How well do first-principles methods describe Ca2PdGe3 (P6/mmm)?

Debye temperature
- calculated, r2SCAN: 338 K
- measured: 298 K (calorimetric, specific heat)

Volume
- calculated, r2SCAN: 21.85 Å³/atom
- calculated, PBE: 22.38 Å³/atom
- measured: 21.82 Å³/atom (diffraction)